formula	space group	system	experiment	functional	remark	result
hexagonal NaBrF₂	P6₃/mmc, #194	at p = 12 GPa	-	r2SCAN	-	volume change -20.42 %
TaRh2Cu	Pmmm	-	-	HSE06	-	V/N 14.3 Å^3/atom
half-Heusler TaRhSn	-	biaxially strained by +1.5% in the (001) plane	-	PBE0	-	calculated lowest direct bandgap 2.592 eV
tetragonal Sn₄Se₅	I4/m, #87	-	-	HSE06	-	formation energy -0.34 eV/atom
cubic CaHe₂TiF₆	Fm3̄m, #225	-	-	r2SCAN	-	a 8.251 Å; crystallographic density Dx 2.482 g/cm3; average nearest-neighbour interatomic distance 2.120 Å
tetragonal RbCsMgBr₂Cl₂	I4mm, #107	-	-	PET-OMat-S (machine-learned potential)	-	V/N 33.7 Å^3/atom
tetragonal Cs₂HgSiSe₄	I4̄, #82	lattice parameters set to Cs₂HgGeSe₄ values	-	PBEsol	without LO-TO splitting	highest-frequency Γ mode without LO–TO splitting 389 cm^-1
monoclinic NaNiTiS₄	Cm, #8	at p = 2.5 GPa	-	PBEsol	without LO-TO splitting	highest-frequency Γ mode without LO–TO splitting 436 cm^-1
orthorhombic CsLi₂Sb	Pmmn, #59	-	-	rMS-RPBEl	doubtful: the cell isn't fully relaxed	V/N 34.0 Å^3/atom
FeZn2Cu	P4/mmm	-	-	PBEsol	-	incompressibility 147 GPa
hexagonal CuF₃	P6₃22, #182	biaxially strained by -1% in the (101̄0) plane	-	BLYP+D3(BJ)	-	V/N 11.0 Å^3/atom
cubic Mg₃HgTe₄	P4̄3m, #215	+1.5% axial strain in the [001] direction	-	MGGAC	-	calculated energy gap 2.28 eV
trigonal BaTiP₂O₈	P3̄m1, #164	-	-	PBEsol	without LO-TO splitting	highest-frequency Γ mode without LO–TO splitting 1175 cm^-1
KRbI2O6	Pm	-	-	mBEEF	-	formation energy -1.18 eV/atom
tetragonal Ag₂HgSnS₄	I4̄2m, #121	-	-	HSE06	-	electron band mass 0.13 m₀
orthorhombic MnReGa₂Si₂	Imma, #74	-	-	HISS	-	calculated energy gap 2.05 eV
NiAs-type BaO	P63/mmc	-	-	r2SCAN	-	V/N 20.5 Å^3/atom
rhombohedral Si₄GeSn₃	R3m, #160	(0001) plane strained biaxially by +2%, remaining dimensions unchanged	-	r2SCAN	-	density of states N(E) averaged over approximately EF ± 0.2 eV 0.127 states/eV per atom; half-trace of the in-plane stress tensor (compression negative) 2.558 GPa
orthorhombic MgZn₃S₄	Amm2, #38	-	-	PBEsol	-	V/N 21.0 Å^3/atom
hexagonal ZnZr₃	P6̄m2, #187	-	-	HSE06	-	calculated energy gap 0.00 eV
coesite (SiO₂)	-	(100) plane strained biaxially by +2.4%, remaining dimensions unchanged	-	BKS (force field)	-	strain energy 12.52 meV atom⁻¹; half-trace of the in-plane stress tensor (compression negative) 7.276 GPa
wurtzite ZnTe	P63mc	+2% biaxial strain in the (11-20) plane	unstrained ZnTe (zinc blende, F-43m): highest zone-centre phonon = 177 cm⁻¹ (single crystal, 300 K, off-resonance Raman)	bond-order (force field)	without LO-TO splitting	highest-frequency Γ mode without LO–TO splitting 236 cm^-1
InGaS2	R3m	-	-	LDA	-	stiffness matrix element C13 17.27 GPa; stiffness matrix element C33 43.98 GPa; stiffness matrix element C44 13.99 GPa; VRH Poisson's ratio 0.259
HfSnS2Se2	Pm	-	-	rVV10	-	lowest q = 0 optical phonon frequency ν_opt (minus sign if imaginary) 47.50 cm^-1